DFT results

Within DFT-HSE06, strontium calcium fluoride (SrCa₂F₆) [I4/mmm] is found to have a calculated band gap of 9.2 eV. Within DFT-HSE06, thallium zirconium sulfide (Tl₂Zr₃S₆) [C2/m] is found to have a calculated band gap of 0.0 eV. FeZrCl6 [P-31c] was studied in r2SCAN+rVV10, where its calculated band gap equals 1.1 eV. Within G0W0 with spin-orbit coupling, cadmium beryllium sulfide (CdBeS₂) [Pna2₁] is found to have a calculated band gap of 4.0 eV. yttrium bismuth nickel oxide (Y₁₅Bi₁₆NiO₄₈) [P1] was studied in DFT-HSE06, where its calculated band gap equals 1.5 eV. ZnZr4N3 [P63/mmc] was studied in DFT-HSE06, where its calculated band gap equals 0.0 eV. Within DFT-HSE06, Ba₃Ga₃SbSi₂O₁₄ [P321] is found to have a calculated band gap of 5.4 eV. Within DFT-HSE06, radium zirconium oxide (Ra₄Zr₃O₁₀) [I4/mmm] is found to have a calculated band gap of 4.7 eV. tantalum selenide (TaSe₂) [P6₃/mmc] was studied in vdW-DF-cx, where its calculated band gap equals 0.0 eV. Experiment gives it a band gap of 0 eV (a metal, no gap). Within DFT-HSE06, YGaN2 [Pmc21] is found to have a calculated band gap of 2.3 eV. Within an optimally tuned hybrid with spin-orbit coupling, SrB₂O₄ [Pbcn] is found to have a calculated band gap of 8.7 eV. Within DFT-HSE06, ordered MgGe₀.₅Si₀.₅N₂ [Pmn2₁] is found to have a calculated band gap of 4.0 eV. Sr₂Pb intermetallic [Pnma] was studied in DFT-HSE06, where its calculated band gap equals 0.3 eV. Within DFT-HSE06, CuRhSnS4 [Imma] is found to have a calculated band gap of 1.7 eV. Within HSE06+D3, DySeF [Pnma] (remark: 4f levels left out) is found to have a calculated band gap of 3.8 eV. Within r2SCAN+U, ordered Zn₂W₀.₈₇₅Mo₀.₁₂₅O₄ [C2] is found to have a calculated band gap of 1.1 eV. ZrNbO4F [P2221] was studied in DFT-HSE06, where its calculated band gap equals 4.7 eV. Within DFT-PBEsol, hafnium silicide (Hf₂Si) [I4/mcm] is found to have a calculated band gap of 0.0 eV. Within HSE06+D3, lanthanum yttrium indium sulfide (LaY₁₁In₁₂S₃₆) [Pm] is found to have a calculated band gap of 3.0 eV. Within DFT-HSE06, ordered HgTe₀.₈S₀.₂ [R3m] is found to have a calculated band gap of 0.0 eV. PrH2I [R-3m] was studied in r2SCAN+rVV10 (remark: 4f levels left out), where its calculated band gap equals 2.1 eV. Within DFT-HSE06, Al₄Ge₂O₈(OH)F₃ [Pc] is found to have a calculated band gap of 6.3 eV. Ag₂ZnAlF₇ weberite was studied in DFT-HSE06, where its calculated band gap equals 3.9 eV. Within r2SCANh, Sr2Zr7O16 [R-3] is found to have a calculated band gap of 5.5 eV. calcium palladium germanide (Ca₂Pd₉Ge₃) [C2/c] was studied in DFT-r2SCAN, where its calculated band gap equals 0.0 eV. Within DFT-HSE06, Ag₂TeF₆ [P4₂/mnm] is found to have a calculated band gap of 4.0 eV. BaSrIr intermetallic [P2₁/m] was studied in r2SCAN+rVV10, where its calculated band gap equals 0.0 eV. CuIn₂AsS₂ [I4̄m2] was studied in DFT-HSE06, where its calculated band gap equals 0.6 eV. tin vanadium telluride (Sn₁₅VTe₁₆) [Im3̄m] was studied in DFT-HSE06, where its calculated band gap equals 0.0 eV. Within HSE06+D3, Cu₂GeTe₂S [Cmc2₁] is found to have a calculated band gap of 0.7 eV. Within DFT-r2SCAN, copper mercury selenide (CuHgSe₂) [I4̄2d] is found to have a calculated band gap of 0.0 eV. lanthanum molybdenum oxide (La₂Mo₂O₉) [P1] was studied in DFT-HSE06, where its calculated band gap equals 4.2 eV.